First-principles data

## HfTiVTa2C5 (Pm), +1.6% biaxial strain in the (001) plane
HSE06 results
calculated E_gap: 0.00 eV

## SrRh₂O₆ (P3̄1m)
HSE06 results
calculated E_gap: 0.00 eV

## Rh₃CoCu₆Al₂ (Cm)
HSE03 results
calculated E_gap: 0.00 eV

## TiSnPtS₆ (R3)
HSE06+D3(BJ) results
calculated E_gap: 1.43 eV

## AgCuS (Cmcm), -3% (001) biaxial strain
HSE06 results
calculated E_gap: 0.53 eV
experiment: unstrained AgCuS (room-temperature orthorhombic (beta), Cmc21): band gap = 0.9 eV (optical diffuse reflectance)

## K₂BaIrO₅ (Immm), +0.5% (001) biaxial strain
r2SCAN results
calculated E_gap: 0.00 eV

## Ag₉Cu (Pmmm)
r2SCAN+SOC results
calculated E_gap: 0.00 eV

## ordered Hf₀.₅Zr₀.₅Fe₂ (P3̄m1)
HISS results
calculated E_gap: 0.00 eV